DFT results

Compound & Symmetry & Case & experimental value & Method & Remark & top zone-centre optical mode [1/cm] \\
\hline
tetragonal MnNi₂CuN (manganese nickel copper nitride) & P4/mmm, No. 123 & - & - & HSE06 & not the ground state; without LO-TO splitting & 671 \\
cubic Cs₂NaCdF₆ (cesium sodium cadmium fluoride) & Fm3̄m, No. 225 & (001) plane strained biaxially by +1.2% & - & r2SCAN & without LO-TO splitting & 399 \\
K2AcLaSe4 & P2/m & on the lattice of K2AcLaS4 & - & r2SCAN & without LO-TO splitting & 180 \\
trigonal In₆N₃PAs₂ & P31m, No. 157 & P = 8 GPa & - & PET-MAD-S 1.6 (machine-learned potential) & without LO-TO splitting & 551 \\
SrAgIn & C2/m & - & - & PBEsol & without LO-TO splitting & 138 \\
tetragonal TaCu₂Al intermetallic & P4/mmm, No. 123 & - & - & PBEsol & without LO-TO splitting & 296 \\
h-BN & P63/mmc & - & highest zone-centre phonon = 1370 cm⁻¹ (hexagonal, Lorentz oscillator parameters from literature infrared data) & r2SCAN+rVV10 & without LO-TO splitting & 1362 \\
tetragonal La₂CdCu intermetallic & P4/mmm, No. 123 & - & - & HSE06 & without LO-TO splitting & 110 \\
TiVCSi & Pmm2 & - & - & PBEsol & without LO-TO splitting & 743 \\
orthorhombic Mg₂PdO₄ (magnesium palladium oxide) & Cmmm, No. 65 & - & - & LDA & without LO-TO splitting & 614 \\
orthorhombic Zr₂Fe₂Al intermetallic & Immm, No. 71 & +3% [100] uniaxial strain & - & PBEsol & without LO-TO splitting & 331 \\
cubic TaVMoIr intermetallic & F4̄3m, No. 216 & - & - & PBEsol & without LO-TO splitting & 225 \\
monoclinic MoW₃O₁₂ (molybdenum tungsten oxide) & Pm, No. 6 & - & - & r2SCAN & without LO-TO splitting & 1051 \\
trigonal SrLaZn₂Sb₂ (strontium lanthanum zinc antimonide) & P3̄m1, No. 164 & - & - & PBEsol & without LO-TO splitting & 197 \\
rhombohedral NbMo₄ intermetallic & R3̄m, No. 166 & - & - & PET-OMat-S (machine-learned potential) & without LO-TO splitting & 238 \\
rhombohedral boron monoselenide & R3̄m, No. 166 & - & - & PET-OMAD-S+D3(BJ) (machine-learned potential) & without LO-TO splitting & 1027 \\
rhombohedral ZnHfO₃ (zinc hafnium oxide) & R3c, No. 161 & +0.75% [11̄00] uniaxial strain & - & PBEsol & without LO-TO splitting & 743 \\
rhombohedral KAgF₆ (potassium silver fluoride) & R3̄m, No. 166 & P = 1.5 GPa & - & PBEsol & without LO-TO splitting & 623 \\
hexagonal PbHOBr & P6₃mc, No. 186 & - & - & HSE06 & without LO-TO splitting & 3772 \\
rhombohedral Sn₃TeSe₅ & R3, No. 146 & (0001) plane strained biaxially by -1.5% & - & r2SCAN+rVV10 & without LO-TO splitting & 248 \\
MnPd2Pb & Fm-3m & - & - & LDA & without LO-TO splitting & 166 \\
rhombohedral AgRhSe₂ (silver rhodium selenide) & R3̄m, No. 166 & - & - & PET-OMAD-S (machine-learned potential) & without LO-TO splitting & 218 \\
tetragonal Ag₂Rh₅ intermetallic & I4/mmm, No. 139 & under uniaxial strain of +3% in the [001] direction, other dimensions fixed & - & PBEsol & without LO-TO splitting & 224 \\
cubic BaF2 & Fm-3m & - & highest zone-centre phonon = 240.9 cm⁻¹ (fluorite, single crystal, 300 K, Raman spectroscopy) & r2SCAN & without LO-TO splitting & 245 \\
open-framework elemental silicon (Si24) & - & (010) plane strained biaxially by -0.5% & unstrained Si (Fd-3m): highest zone-centre phonon = 520 cm⁻¹ (Raman scattering) & EDIP (force field) & without LO-TO splitting & 585 \\
tetragonal Ni₂Ag₂Zn intermetallic & I4/mmm, No. 139 & - & - & PBEsol & without LO-TO splitting & 252 \\
rhombohedral La₂AgAu intermetallic & R3m, No. 160 & - & - & PET-MAD-S 1.6 (machine-learned potential) & without LO-TO splitting & 117 \\
AgCu7 & P4/mmm & - & - & GFN1-xTB (tight binding) & without LO-TO splitting & 155 \\
orthorhombic WRh intermetallic & Pmma, No. 51 & - & - & PBEsol & without LO-TO splitting & 224 \\
monoclinic PbSn₅Se₆ (lead tin selenide) & C2/m, No. 12 & - & - & r2SCAN & without LO-TO splitting & 144 \\
hexagonal Ru₅Cu intermetallic & P6̄m2, No. 187 & - & - & PBEsol & without LO-TO splitting & 274 \\
CsI2 & C2/m & - & - & PET-OMat-S (machine-learned potential) & without LO-TO splitting & 155 \\